Simulation summary

[PET-OMat-S (machine-learned potential)] Hg₄S₂SeTe [P3m1]: shear modulus (Hill average) = 13.27 GPa, Young's modulus (Hill average) = 35.96 GPa, elastic constant C11 = 58.95 GPa, elastic constant C12 = 32.92 GPa, elastic constant C13 = 29.32 GPa, elastic constant C33 = 70.57 GPa
[DFT (PBEsol)] Ti₂NbMoAl₁₂ [Pmmm], under biaxial strain of -0.5% in the (100) plane: density of states within about 0.4 eV of the Fermi level = 0.304 states/eV per atom, energy relative to the unstrained cell = 0.698 meV/atom, mean in-plane stress, positive in tension = -1.281 GPa
[DFT (PBE)] Y₂InGaO₆ [P-6m2], under 6 GPa: volume = 13 Å³ per atom
[HSE06@PBE] GeSi₂O₆ [C2], keeping the SnSi₂O₆ lattice: calculated smallest direct gap = 6.372 eV
[DFT (PBE)] Ta₃Ti₃C₄ [P3m1]: net magnetic moment = 0.1 μB per atom
[DFT (PBEsol)] Na₂La₂Si₃O₁₀ [I4/mmm]: volume = 11 Å³ per atom
[DFT (PBE)] ZnTe [P6₃mc], ε_[11-20] = -0.75%, uniaxial: volume = 31 Å³ per atom [experiment: unstrained ZnTe (F-43m): volume 28.08 Å³/atom (diffraction)]
[r2SCAN meta-GGA] AlB2-type NbB₂ [P6/mmm], ε_[0001] = +1%, uniaxial: calculated band gap = 0.0 eV [experiment: unstrained NbB2 (P6/mmm): band gap 0 eV (a metal, no gap)]
[PET-MAD-S 1.6 (machine-learned potential)] B1 LiCl, +2% biaxial strain in (001), no Poisson relaxation: lowest optical phonon at the zone centre (negative if imaginary) = 145.6 cm⁻¹
[r2SCAN meta-GGA] InGa₅SbAs₅ [P3m1], under biaxial strain of -1% in the (0001) plane: energy relative to the unstrained cell = 2.457 meV/atom, mean in-plane stress, positive in tension = -1.545 GPa
[DFT-LDA] Ru₂FeV [Fm-3m], keeping the Ru₂FeSn lattice: density of states within about 0.2 eV of the Fermi level = 0.942 states/eV per atom, mean Fermi velocity = 2.669 10⁵ m/s, spin polarisation near the Fermi level = -9.86 %, largest spin moment on one atom = 3.048 μB
[DFT (PBE)] GaAl₃B₂As₆ [Cm], under biaxial strain of -0.5% in the (001) plane: volume = 20 Å³ per atom
[PBE+D3(BJ)] HfZrS₄ [P-3m1], under biaxial strain of +2.4% in the (0001) plane: strain normal to the (0001) plane = -1.008 %
[PET-OMAD-S (machine-learned potential)] Hf₂ZrNbN₄ [Cmmm], ε_[001] = -1.5%, uniaxial: energy relative to the unstrained cell = 2.317 meV/atom, uniaxial stress, positive in tension = -4.521 GPa
[DFT (PBE)] SmB₅P [P4mm]: density of states within about 0.2 eV of the Fermi level = 1.082 states/eV per atom, spin polarisation near the Fermi level = 76.48 %, largest spin moment on one atom = 5.515 μB
[MACE-MPA-0 (machine-learned potential)] AsGaSe₂Te [R3m] (remark: doubtful: it includes the strain energy of another functional's geometry): formation energy = -0.2 eV per atom
[DFT (PBE)] wurtzite AlSb [P6₃mc]: volume = 30 Å³ per atom [experiment: AlSb (F-43m): volume 28.86 Å³/atom (diffraction)]
[DFT (PBEsol)] PdPtSbCd [P3m1] (remark: doubtful: it includes the strain energy of another functional's geometry): formation energy = -0.3 eV per atom
[r2SCAN meta-GGA] MnVNP [Cc] (remark: doubtful: the average over energy may be far from the value at the Fermi level itself, and can even change the other way): density of states within about 0.4 eV of the Fermi level = 0.718 states/eV per atom
[mBJ] Pb₂ZrTiO₆ [P4/mmm], keeping the Ba₂ZrTiO₆ lattice (remark: doubtful): mean electron effective mass = 0.98 electron masses
[HSE06@PBE] beta-Ge3N4 [P63/m]: calculated band gap = 3.6 eV
[r2SCAN meta-GGA] Sn₄Si₄C₅Ge₃ [Pm]: volume = 17 Å³ per atom
[MACE-MPA-0 (machine-learned potential)] Ag2Cu3InSn2 [Pm]: volume = 19 Å³ per atom
[LAK] SrCaSn₂O₆ [I-42m] (remark: doubtful): hole mass (harmonic mean over directions) = 1.649 m_e